DFT results

Formula, Symmetry, Case, observed, Functional, Remark, Result
CoMnOS, Cm, -, -, DFT (PBE), -, magnetic moment per atom 0.0 Bohr magnetons per atom
Br6IrTi, C2, -, -, PBE+D3(BJ), -, maximum spin magnetic moment on a single atom 0.742 Bohr magnetons
As3CNb4, P3m1, -, -, DFT (PBE), -, electronic density of states near the Fermi level (within about 0.4 eV) 0.516 states/eV per atom
N2RuTa, P-6, -, -, PW91, -, electronic density of states near the Fermi level (within about 0.4 eV) 0.656 states/eV per atom
Ga2MnO4, Fd-3m, -, -, DFT (PBE), not the ground state, magnetic moment per atom 0.7 Bohr magnetons per atom
alpha-Si3N4, P31c, -1.5% biaxial strain in the (10-10) plane, "unstrained Si3N4 (P31c): optical gap = 5.6 eV (powder, diffuse reflectance edge)", PW91, -, theoretical lowest direct bandgap 4.590 eV
ordered HfSi0.75Ge0.25, P2/m, -, -, TPSS, -, electronic density of states near the Fermi level (within about 0.2 eV) 0.450 states/eV per atom
ordered Ge0.125Sn0.875, P-43m, -, -, PBEsol+D3(BJ), -, electronic density of states near the Fermi level (within about 0.2 eV) 0.078 states/eV per atom
CaMoO6Ti, P312, under uniaxial strain of +1% in the [0001] direction, -, DFT (PBE), -, strain energy 0.347 meV atom⁻¹; uniaxial stress (tension positive) 0.854 GPa
Al2GaSb3, Imm2, under uniaxial strain of +2.25% in the [010] direction, -, DFT (PBEsol), doubtful, electron effective mass 0.16 mₑ
MoTe2, Pnnm, -, MoTe2 (P63/mmc): highest zone-centre phonon = 290 cm⁻¹ (micro-Raman), PET-OMat-S (machine-learned potential), without LO-TO splitting, maximum zone-center phonon frequency (no LO-TO splitting) 231 cm^-1
La2NiO6Ti, P4/mmm, -, -, DFT (r2SCAN), -, electronic density of states near the Fermi level (within about 0.2 eV) 0.058 states/eV per atom; spin polarization P close to the Fermi level 43.12 %
ordered Mg0.2Cd0.8O, Cm, under uniaxial strain of +1% in the [010] direction, -, DFT (PBEsol), -, maximum distance from O to its first-shell neighbors 2.196 Å; mean transverse strain ε_trans -0.405 %
O2Si, Fddd, under uniaxial strain of +1% in the [100] direction, unstrained O2Si (P3221): volume = 12.56 Å³/atom (diffraction), DFT (PBEsol), -, volume 14 A^3/atom
Cl2Mn, C2/m, biaxially strained by -3% in the (001) plane, -, hybrid DFT (HSE06), -, theoretical band gap E_g 4.6 eV
Ta2NbVO10, Pm, -, -, DFT (r2SCAN), -, volume 13 A^3/atom
Al3As2Sb, Imm2, -, -, PET-OMAD-S (machine-learned potential), -, formation energy -0.3 eV/atom
GeN2Ti, R-3m, under an applied pressure of 15 GPa, -, DFT (PBEsol), -, a 2.848 Å; c-axis lattice parameter 15.58 Å; crystallographic density D_x 6.762 g/cc; average nearest-neighbour interatomic distance 2.069 Å; mean bond length between the Ge site and its 6 nearest neighbours 2.043 Å
B6La, Pm-3m, under uniaxial strain of -1.5% in the [001] direction, -, optB88-vdW, -, electronic density of states near the Fermi level (within about 0.2 eV) 0.119 states/eV per atom; strain energy 3.381 meV atom⁻¹; uniaxial stress (tension positive) -7.128 GPa
FeO6Sm3, Cmc2_1, -, -, PBE+U, -, formation energy -3.3 eV/atom
Ba2SrTi3O9, Cmmm, -, -, rigid-ion Morse (force field), without LO-TO splitting, maximum zone-center phonon frequency (no LO-TO splitting) 694 cm^-1
O2Zr, P4_2/nmc, under uniaxial strain of +1.5% in the [001] direction, unstrained O2Zr (P42/nmc): volume = 11.16 Å³/atom (diffraction), PET-OMat-S (machine-learned potential), -, volume 12 A^3/atom
ScGaO3, R3c, -, -, DFT (LDA), -, reciprocal of the direction-averaged inverse hole effective mass 1.943 mₑ
GaLi3, Fm-3m, -, -, MACE-MPA-0 (machine-learned potential), -, volume 16 A^3/atom
MoSe2Te2W, P-6m2, biaxially strained by -1.2% in the (0001) plane, -, DFT (LDA), -, theoretical band gap E_g 0.6 eV
TaRhCo2, P4/mmm, +0.75% biaxial strain in the (100) plane, -, DFT (PBEsol), -, c-axis lattice parameter 3.672 Å; crystallographic density D_x 13.24 g/cc; average nearest-neighbour interatomic distance 2.598 Å; distance from tantalum to the closest atom in its first coordination shell 2.598 Å; maximum distance from Ta to its first-shell neighbors 2.619 Å; (100) out-of-plane strain -0.715 %
PrZnSbO, P4/nmm, -, -, DFT (LDA), -, volume 19 A^3/atom
Mg2MnO6Ti, P4/mmm, -, -, PET-OMat-S (machine-learned potential), not the ground state, volume 11 A^3/atom
alpha-O5V2, Pmmn, -, volume = 12.91 Å³/atom (diffraction), MACE-MPA-0 (machine-learned potential), doubtful: it relaxed to a cell whose proportions differ from the given one's by over 8%, volume 14 A^3/atom
ordered Sn0.2Si0.8C, I-4m2, biaxially strained by -0.75% in the (100) plane, -, DFT (LDA), doubtful, reciprocal of the direction-averaged inverse hole effective mass 0.553 mₑ
rocksalt HfN, Fm-3m, biaxially strained by +1.5% in the (001) plane, "unstrained HfN (Fm-3m): band gap = 0 eV (a metal, no gap)", DFT (LDA), -, theoretical band gap E_g 0.0 eV
Al3B5C, Amm2, -, -, r²SCAN+D3(BJ), doubtful: it includes the strain energy of another functional's geometry, formation energy 0.1 eV/atom